Simulation summary

We ran DFT (LDA) on ScVAs2Br2 [Pm] (+1% uniaxial strain along [010]) and found that its computed band gap is 0.58 eV.
When WMo3SeTe7 [P3m1, no. 156] (+1.5% biaxial strain in the (0001) plane) is calculated with rev-vdW-DF2, the computed band gap is 0.21 eV.
When ordered AlP0.25As0.75 [Cm, no. 8] (on the lattice of Ga4PAs3) is calculated with HSE03, the computed band gap is 1.97 eV.
We ran HSE06@PBE on an ultrathin sheet of LiBiCl4 (-1.5% biaxial strain in its plane) and found that its computed band gap is 3.90 eV.
When GaBBi2 [P-4m2] (at 4 GPa) is calculated with DFT-PBE, the computed band gap is 0.00 eV.
When Mg3Se2Te [P3m1, no. 156] is calculated with revPBE, the computed band gap is 1.85 eV.
We ran PBE0@PBE on ordered Ga0.5Al1.5O3 [R3, no. 146] and found that its computed band gap is 7.07 eV. Measurements on Ga0.5Al1.5O3 (alloy, R-3c) find a band gap of 7.88 eV (film, XPS energy-loss onset).
We ran hybrid DFT (HSE06) on H [I4/mmm, no. 139] (+2.4% uniaxial strain along [001]) and found that its computed band gap is 10.40 eV. Experimentally, unstrained H2 (P63/mmc) has a band gap of 14.5 eV (vacuum-ultraviolet absorption).